Simulation summary

B2 CaCd [Pm-3m] by DFT (PBEsol) → elastic constant C44 32.96 GPa, νH 0.258, longitudinal sound speed in the polycrystalline material 3.685 km/s, transverse elastic wave velocity in the polycrystal 2.103 km/s, elastic Debye temperature θD 232.6 K
wurtzite InN [P63mc] by DFT (PBEsol) → GH 53.99 GPa, VRH Young's modulus 142.9 GPa, elastic constant C11 214.3 GPa, elastic constant C12 106.3 GPa, elastic constant C13 88.15 GPa, elastic constant C33 222.1 GPa [experiment: C12 = 104 GPa (298 K); InN (P63mc): C11 = 225 GPa (film, grazing-incidence inelastic x-ray scattering), C13 = 108 GPa (film, grazing-incidence inelastic x-ray scattering), C33 = 265 GPa (film, grazing-incidence inelastic x-ray scattering)]